Calculated properties

* zinc-blende GaP (#216): PBE shear modulus (Hill average) 51.19 GPa, Young's modulus (Hill average) 125.6 GPa, elastic constant C11 125.0 GPa, elastic constant C12 52.34 GPa, elastic constant C44 64.41 GPa, Poisson's ratio (Hill average) 0.227 [observed: shear modulus 55.3 GPa (isotropic average of measured elastic constants), Young's modulus 140 GPa, C11 140 GPa, C12 62.5 GPa (cubic, single crystal), C44 70.47 GPa (single crystal, 300 K), Poisson's ratio 0.31 (single crystal)]
* orthorhombic PtFe₂B₃ (#63): PBE (remark: not the ground state) volume 8.9 Å³ per atom
* tetragonal CuPt₂Fe (#123): r²SCAN (remark: not the ground state) net moment 1.06 μB per atom
* monoclinic PdNiGe₂ (#11), superlattice period 1 + 1: PBE volume 15.2 Å³ per atom
* tetragonal CoSrO₂ (#123): BLYP volume 13.9 Å³ per atom
* CuAu-ordered GaInSb₂ (#115), superlattice period 1 + 1: r²SCAN volume 32.0 Å³ per atom
* monoclinic NbTaZr₂C₂N₂ (#6), superlattice period 1 + 1: PBEsol density of states within about 0.4 eV of the Fermi level 0.311 states/eV per atom
* orthorhombic Ti₂ZrHfGe₄ (#25), superlattice period 1 + 1: PBEsol density of states within about 0.4 eV of the Fermi level 0.545 states/eV per atom
* MoSSe, two-dimensional (2D) nanosheet, bilayer, parallel stacking, Se over Mo: PBEsol (remark: doubtful) electron affinity 5.15 eV
* orthorhombic TiHfSi₂O₈ (#65), superlattice period 2 + 2: PBE volume 10.0 Å³ per atom
* monoclinic ZrHfCN (#6), superlattice period 2 + 2: PET-MAD-S 1.6 (machine-learned potential) volume 12.4 Å³ per atom
* Ca3La3Pb2 (R-3m), 2 + 2 superlattice: PET-MAD-S 1.6 (machine-learned potential) energy of formation -0.45 eV per atom
* trigonal SnTa₂SiC₄ (#156), superlattice period 1 + 1: PBEsol density of states within about 0.4 eV of the Fermi level 0.328 states/eV per atom
* trigonal WTiC (#156): r²SCAN density of states within about 0.4 eV of the Fermi level 0.356 states/eV per atom
* CeLaTa2Se2 (P4mm): SevenNet-l3i5 (machine-learned potential) volume 26.1 Å³ per atom
* trigonal YLaBr₃Cl₃ (#143), superlattice period 2 + 2: MACE-MPA-0 (machine-learned potential) energy of formation -2.28 eV per atom
* tetragonal CoMnLa₂Ge₂ (#115): BLYP (remark: doubtful: the average over energy may be far from the value at the Fermi level itself, and can even change the other way) density of states within about 0.4 eV of the Fermi level 0.886 states/eV per atom, spin polarisation near the Fermi level -23.02 %
* monoclinic Ag (#12): r²SCAN density of states within about 0.4 eV of the Fermi level 0.260 states/eV per atom
* orthorhombic In₂Al₂As₂BiSb (#25), superlattice period 1 + 1: PET-OMAD-S (machine-learned potential) bulk modulus 50 GPa
* tetragonal Al₂KCsF₈ (#115), superlattice period 1 + 1: rSCAN (remark: doubtful: it includes the strain energy of another functional's geometry) energy of formation -3.53 eV per atom
* Sb₂Se₂Te, two-dimensional (2D) nanosheet: HSE06@PBE (remark: doubtful) ionization potential 5.03 eV
* rhombohedral NbTaLi₂O₆ (#146), superlattice period 2 + 2: r²SCAN calculated band gap 3.94 eV
* Sb2TaNbC4 (P3m1), 2 + 2 superlattice: r2SCAN+D3(BJ) density 6.387 g/cm³, mean distance to the nearest neighbour 2.097 Å, lattice constant a 3.379 Å, lattice constant c 29.73 Å, mean distance from Nb to its 4 nearest neighbours 2.047 Å, mean distance from Ta to its 4 nearest neighbours 2.048 Å
* monoclinic MoNbSe₄ (#8): r2SCAN+D3(BJ) energy of formation -0.86 eV per atom
* orthorhombic Zn₂Mg₂S₃Te (#25): r²SCAN (remark: doubtful: it includes the strain energy of another functional's geometry) energy of formation -1.13 eV per atom
* monoclinic SnGeSi₂O₈ (#6), superlattice period 2 + 2: MACE-MPA-0+D3(BJ) (machine-learned potential) energy of formation -2.30 eV per atom
* trigonal InGa₂N₃ (#156): PBE volume 13.3 Å³ per atom
* Tl2O, sheet: SCAN electron affinity 3.91 eV
* wurtzite GaN: HSE06@PBE calculated band gap 2.93 eV [observed: band gap 3.42 eV (direct)]
* trigonal WSeS (#156), superlattice period 3 + 3: PBE+D3(BJ) volume 18.6 Å³ per atom
* CdZnSeS (Pmm2), 3 + 3 superlattice: Stillinger-Weber (force field) volume 23.6 Å³ per atom
* orthorhombic SnZrS₄ (#65): PBEsol volume 22.7 Å³ per atom